Task: estimate the r2SCAN+rVV10 result for Sr2PBr [R-3m, #166].
Answer: V/N 31.4 Å3/atom

Q: What does r2SCANh give for Sr8Bi11SbO38 [P2]?
A: The V/N is 15.6 Å3/atom.

Task: estimate the DFT (r2SCAN) result for BaNi2Ge [Pmmn, #59].
Answer: V/N 20.5 Å3/atom

Q: What does DFT (r2SCAN) give for Eu3PbO [Pm-3m, #221]?
A: The V/N is 25.3 Å3/atom.

Q: What does r2SCAN+rVV10 give for Ni2V4O9 [Cc]?
A: The V/N is 9.6 Å3/atom.

Q: What does HSE06+D3 give for Ga4GeSb2Te [I-42m]?
A: The V/N is 26.6 Å3/atom.

Task: estimate the DFT (r2SCAN) result for La3YSc4O12 [Pm, #6].
Answer: V/N 13.1 Å3/atom

Q: What does DFT (r2SCAN) give for Ba3Au2 [R-3, #148]?
A: The V/N is 38.2 Å3/atom.

Q: What does r2SCAN+rVV10 give for hexagonal MoP?
A: The V/N is 14.3 Å3/atom.
As measured, it has a volume of 14.35 Å³/atom (diffraction).

Task: estimate the r2SCAN+rVV10 result for BaSn2Bi [P4/mmm, #123].
Answer: V/N 31.2 Å3/atom

Q: What does r2SCAN+rVV10 give for CuCd2GaSe4 [I-42m]?
A: The V/N is 24.8 Å3/atom.

Q: What does optB86b-vdW give for ordered Sb2Te1.5S1.5 [Cm, #8]?
A: The V/N is 28.5 Å3/atom.

Q: What does DFT (r2SCAN) give for CaScH5 [C2/c, #15]?
A: The V/N is 10.0 Å3/atom.

Q: What does DFT (r2SCAN) give for KRh2Ge2 [I4/mmm, #139]?
A: The V/N is 20.3 Å3/atom.

Task: estimate the DFT (r2SCAN) result for Cs5AuBi2 [R-3m, #166].
Answer: V/N 48.0 Å3/atom

Task: estimate the DFT (r2SCAN) result for LiZrSb [P4/nmm, #129].
Answer: V/N 20.3 Å3/atom

Q: What does DFT (r2SCAN) give for Zr2N [P-31m, #162]?
A: The V/N is 16.0 Å3/atom.

Q: What does DFT (r2SCAN) give for B2 ZrPd [Pm-3m]?
A: The V/N is 18.6 Å3/atom.

Q: What does r2SCAN+rVV10 give for 3R-Nb2CS2?
A: The V/N is 16.0 Å3/atom.
In experiments on Nb2CS2 (R-3m), the volume is 15.76 Å³/atom (diffraction).

Task: estimate the r2SCAN+rVV10 result for CdSiAsP [I212121].
Answer: V/N 22.3 Å3/atom

Q: What does DFT (r2SCAN) give for 9R-BaMnO3 [R-3m, #166]?
A: The V/N is 12.9 Å3/atom.
In experiments on it, the volume is 12.93 Å³/atom (diffraction).

Task: estimate the r2SCAN+U+rVV10 result for Fe9O10 [P-1].
Answer: V/N 10.3 Å3/atom

Q: What does hybrid DFT (HSE06) give for FeTiTaO6 [P42nm]?
A: The V/N is 10.8 Å3/atom.

Task: estimate the r2SCAN+rVV10 result for pilsenite (Bi4Te3) [R-3m].
Answer: V/N 34.8 Å3/atom
As measured, Bi4Te3 (R-3m) has a volume of 34.22 Å³/atom (diffraction).

Q: What does DFT (r2SCAN) give for VW3 [Fm-3m, #225]?
A: The V/N is 15.2 Å3/atom.

Q: What does DFT (r2SCAN) give for ordered Ba1.75Sr1.25MoN4 [P21, #4]?
A: The V/N is 20.0 Å3/atom.

Q: What does r2SCAN+rVV10 give for GdBiCr2O8 [I-4m2, #119]?
A: The V/N is 13.7 Å3/atom.

Task: estimate the DFT-PBEsol result for Sc4CoGe8 [Pmm2, #25].
Answer: V/N 17.2 Å3/atom

Q: What does DFT (r2SCAN) give for Ca8Nb7VO24(O2)4 [P1, #1]?
A: The V/N is 13.9 Å3/atom.

Q: What does DFT (r2SCAN) give for Mg2TiO4 [P4122, #91]?
A: The V/N is 10.7 Å3/atom.

Q: What does DFT (r2SCAN) give for Ag2Se [Pnma]?
A: The V/N is 20.4 Å3/atom.
Experimentally, Ag2Se (P212121) has a volume of 19.86 Å³/atom (290 K, diffraction).

Task: estimate the DFT (r2SCAN) result for Hf2Zr2N3 [R-3m, #166].
Answer: V/N 13.5 Å3/atom